Calculated properties

PET-OMAD-S (machine-learned potential) predicts that ZnPdAl₂ (space group Fm3̄m) (remark: doubtful: the cell is unstable against strain in DFT) has a C11 of 71.14 GPa, a C12 of 131.2 GPa and a C44 of 30.52 GPa.
PBEsol gives inverse Heusler Mn₂CoAl (+2.4% biaxial strain parallel to (001), zero out-of-plane strain) (remark: doubtful; without LO-TO splitting) a highest optical phonon frequency at Γ of 357 cm-1.
PBE0 gives Rb₂NiF₆ (space group Fm3̄m) a theoretical band gap Eg of 5.19 eV.
HSE06@PBE predicts that InAl₃SbAs₃ (space group Cm) has a theoretical band gap Eg of 1.55 eV.
PBEsol+D3(BJ) gives Ga₂AlP₃ (space group P6₃mc) a volume of 19.7 Å³/atom.
PBE predicts that Na₃Ag₂F₅ (space group Immm) (+1% uniaxial strain parallel to [001]) has a volume of 14.3 Å³/atom.
r2SCAN gives Cr₂PtSe₂Te₄ (space group P3m1) (remark: doubtful: it includes the strain energy of another functional's geometry) a formation energy per atom of -0.47 eV atom⁻¹.
In experiments on unstrained Cu0.75Ni0.25 (alloy, Fm-3m), the band gap is 0 eV (metallic, no gap). LDA predicts that Cu₃Ni (space group I4/mmm) (+2% uniaxial strain parallel to [100]) has a theoretical band gap Eg of 0.00 eV.
LDA predicts that PtPdSi₂ (space group Pmn2₁) (+1.6% biaxial strain parallel to (001), zero out-of-plane strain) has a mean nearest-neighbour (NN) spacing of 2.427 angstrom, a minimum first-shell coordination distance d_min of Pt of 2.437 angstrom and a largest Pt–ligand distance in the first coordination shell of 2.912 angstrom.
PBEsol predicts that Mn₂FePd₃ (space group Pmmm) (remark: not the ground state) has a theoretical band gap Eg of 0.00 eV.
As measured, unstrained TiNiSn (F-43m) has a highest zone-centre phonon of 255 cm⁻¹ (Raman spectroscopy). SevenNet-0+D3(BJ) (machine-learned potential) gives half-Heusler TiNiSn ((001) biaxial strain, ε = +0.75%) (remark: without LO-TO splitting) a highest optical phonon frequency at Γ of 210 cm-1.
PBEsol gives In₂GaAlP₄ (space group Cm) ((001) biaxial strain, ε = -3%) (remark: doubtful) an orientationally averaged electronic relative permittivity εr,∞ of 10.19 and a mean long-wavelength refractive index of 3.191.
PET-OMat-S+D3(BJ) (machine-learned potential) gives In₅GaP₆ (space group P3m1) (-0.75% uniaxial strain parallel to [0001]) a strain energy per atom of 0.480 meV atom⁻¹ and a uniaxial stress σ (positive in tension) of -0.832 GPa.
PBE predicts that Sn₂InNbO₆ (space group Amm2) has a volume of 15.2 Å³/atom.
r2SCAN predicts that Cd₃Zn₅ (space group Pmm2) (P = 12 GPa) has a DOS within ~0.2 eV of EF of 0.205 states/eV per atom.
rev-vdW-DF2 predicts that CdSn₂GeO₄ (space group Cm) has a theoretical direct band gap of 0.723 eV.
Measurements on BN (hexagonal (h-BN), P63/mmc) find a smallest direct gap of 6.4 eV (film, 300 K, photocurrent spectroscopy). GW (G₀W₀@PBE) gives BN (space group Fmm2) a theoretical direct band gap of 6.219 eV.
PBE gives AuAg₂In₂ (space group Aea2) (remark: doubtful) a DOS within ~0.2 eV of EF of 0.377 states/eV per atom.
r2SCAN predicts that Ca₆BiSiN₂ (space group Fm3̄m) has a min. optical phonon freq. at Γ (imag. as negative) of 63.19 cm-1.
PBE predicts that Pt₆GeSi₂ (space group P31m) (P = 6 GPa) has a DOS within ~0.2 eV of EF of 0.181 states/eV per atom.
r2SCAN predicts that Ge2SiN4 (space group Cc) (remark: doubtful) has a hole conductivity effective mass (directional harmonic mean) of 1.304 m₀.
MACE-MPA-0 (machine-learned potential) gives Hf₃PtSi₄ (space group Pm) (remark: without LO-TO splitting) a highest optical phonon frequency at Γ of 335 cm-1.
PBE predicts that G-phase Nb₆Ni₁₆Ge₇ has a highest spin magnetic moment among all atomic sites of 0.000 μB.
Experiment gives YAlO3 (perovskite structure, Pnma) a longitudinal speed of sound of 8.12 km/s (polycrystal) and a transverse speed of sound of 4.57 km/s (polycrystal). MACE-MPA-0 (machine-learned potential) gives YAlO3 (space group R32) a C44 of 68.86 GPa, a VRH Poisson's ratio of 0.311, a longitudinal sound velocity vl (polycrystalline) of 7.678 km/s, a transverse wave speed cT in a polycrystalline solid of 4.024 km/s and a Debye temperature from elastic constants of 589.9 K.